Calculated properties

[r²SCANh] Ba3HfTi2O9 [#99]: theoretical smallest direct gap = 3.226 eV
[GGA-PBE] LiMn2N2F2 [#8], under biaxial strain of +0.5% in the (001) plane (remark: not the ground state): lattice constant a = 9.841 Å, lattice constant b = 6.214 Å, lattice constant c = 6.603 Å, density = 3.703 g/cm³, mean distance to the nearest neighbour = 1.885 Å, shortest distance from N to its first shell of neighbours = 1.787 Å
[DFT-LDA] TiSiC2 [P3m1], +2.4% biaxial strain in the (0001) plane, other dimensions held: hole mass (harmonic mean over directions) = 0.411 m_e, energy relative to the unstrained cell = 19.45 meV/atom, mean in-plane stress, positive in tension = 11.05 GPa
[GGA-PBEsol] KAsO2 [#57], under biaxial strain of -2% in the (100) plane: longest distance from As to its first shell of neighbours = 1.853 Å, strain normal to the (100) plane = 0.909 %
[CHGNet 0.3.0 (machine-learned potential)] NiCu2Zn [P4/mmm], +0.8% uniaxial strain along [110]: volume = 12 Å³/atom [measured: unstrained NiCu2Zn (P4/mmm): volume 12.01 Å³/atom (diffraction)]
[GGA-PBEsol] ordered TiSi0.5Ge0.5 [#47], +3.38% [001]/[010] shear strain: mean distance to the nearest neighbour = 2.615 Å, shortest distance from Ti to its first shell of neighbours = 2.615 Å, longest distance from Ti to its first shell of neighbours = 2.924 Å
[GGA-PBEsol] IrNi3Si8 [#65]: formation energy = -0.5 eV/atom
[GGA-PBE] Cr2OTeBr2 [#25]: density of states within about 0.2 eV of the Fermi level = 0.545 states/eV per atom, spin polarisation near the Fermi level = 90.17 %, largest spin moment on one atom = 4.064 μB
[PBE+D3(BJ)] ordered In0.75Ga0.25Te0.5Se0.5 [#156], uniaxial strain ∥ [1-100]: -4.5%, transverse dimensions constant (remark: without LO-TO splitting): highest zone-center phonon = 254 cm-1
[rigid-ion Morse (force field)] Sr2SnTiO6 [#225], uniaxially strained by +1.2% along [110]: volume = 13 Å³/atom
[SevenNet-l3i5 (machine-learned potential)] GeSi3C3Sn [#156]: formation energy = 0.3 eV/atom
[PET-MAD-S 1.6+D3(BJ) (machine-learned potential)] ordered Cd0.5Hg0.5I2 [#12]: formation energy = -0.8 eV/atom
[GGA-PBE] Fe2Co4SbSi [#166]: density = 8.431 g/cm³, mean distance to the nearest neighbour = 2.389 Å, lattice constant a = 4.043 Å, lattice constant c = 20.76 Å, mean distance from the Sb site to its 8 nearest neighbours = 2.638 Å
[GGA-PBE] ordered ZnS0.125Se0.5Te0.375 [#156]: formation energy = -0.6 eV/atom
[r²SCAN] Bi5SbSeTe8, freestanding sheet, biaxially strained in plane by +1%: electron effective mass = 0.11 m_e
[SevenNet-0 (machine-learned potential)] ordered InP0.375As0.625 [#38], Amm2 atomic arrangement with 42% mixed pairs: formation energy = -0.2 eV/atom